Computed values

crystal & symmetry & method & remark & Pugh ratio (K/G) & longitudinal wave speed c$_{L}$ [km s⁻¹] & transverse elastic wave velocity v$_{t}$ [km s⁻¹] & average sound speed v$_{avg}$ [km s⁻¹] & Debye temp. [K] & minimum lattice contribution to the thermal conductivity [W/mK] & experiment \\
\hline
tetragonal IrZr$_{3}$ & I$\bar{4}$2m & r²SCAN & metallic, and in good metals electrons carry most of the heat & 4.59 & 4.19 & 1.72 & 1.95 & 211 & 0.56 & Debye temperature 190 K (polycrystal, calorimetric, T^3 term of the low-temperature heat capacity) \\
trigonal Ba$_{3}$Sr$_{6}$Zn & P$\bar{3}$m1 & r²SCAN & metallic, and in good metals electrons carry most of the heat & 1.87 & 2.54 & 1.42 & 1.58 & 122 & 0.20 & - \\
Sr2LaSb2 & P-3m1 & r²SCAN+rVV10 & metallic, and in good metals electrons carry most of the heat & 2.19 & 3.48 & 1.85 & 2.07 & 184 & 0.36 & - \\
orthorhombic Cl$_{3}$La$_{2}$N & Ibam & r²SCAN & - & 3.33 & 3.82 & 1.77 & 1.99 & 204 & 0.48 & - \\
Tl3US4 & Cmmm & r²SCAN+rVV10 & - & 1.98 & 2.96 & 1.63 & 1.81 & 178 & 0.38 & - \\
orthorhombic NbRu$_{6}$Zr$_{5}$ & Immm & r²SCAN & metallic, and in good metals electrons carry most of the heat & 2.38 & 5.77 & 2.99 & 3.35 & 388 & 0.99 & - \\
triclinic CaO$_{8}$Si$_{3}$Zn & P$\bar{1}$ & r²SCAN & - & 2.00 & 6.69 & 3.67 & 4.09 & 518 & 1.4 & - \\
monoclinic CoO$_{6}$SeSr & C2 & r²SCAN+U & - & 2.04 & 6.41 & 3.49 & 3.89 & 502 & 1.4 & - \\
monoclinic GaGe$_{2}$Pd$_{8}$ & C2/m & r²SCAN & metallic, and in good metals electrons carry most of the heat & 5.13 & 4.34 & 1.71 & 1.93 & 233 & 0.71 & - \\
monoclinic Al$_{2}$InP$_{3}$ & Cc & r²SCAN & - & 1.83 & 6.61 & 3.72 & 4.13 & 439 & 0.99 & - \\
orthorhombic CuRu$_{4}$Ta$_{3}$ & Pmmm & r²SCAN & metallic, and in good metals electrons carry most of the heat & 2.70 & 5.27 & 2.62 & 2.94 & 355 & 0.96 & - \\
trigonal AgCl$_{6}$HfNa & P$\bar{3}$1c & r²SCAN+rVV10 & - & 2.62 & 3.12 & 1.57 & 1.76 & 179 & 0.41 & - \\
monoclinic Ca$_{2}$F$_{8}$MgSr & P2/m & r²SCAN & - & 2.48 & 6.00 & 3.07 & 3.44 & 433 & 1.2 & - \\
Sm3Rh4Sn13 & Pm-3n & r²SCAN & metallic, and in good metals electrons carry most of the heat & 1.95 & 4.24 & 2.34 & 2.61 & 274 & 0.62 & - \\
tetragonal Ir$_{5}$TaW$_{4}$ & P4/mmm & r²SCAN & metallic, and in good metals electrons carry most of the heat & 1.83 & 5.38 & 3.03 & 3.37 & 406 & 1.0 & - \\
monoclinic KOH·H$_{2}$O & P2$_{1}$/c & r²SCAN & - & 2.29 & 4.71 & 2.47 & 2.77 & 379 & 1.1 & - \\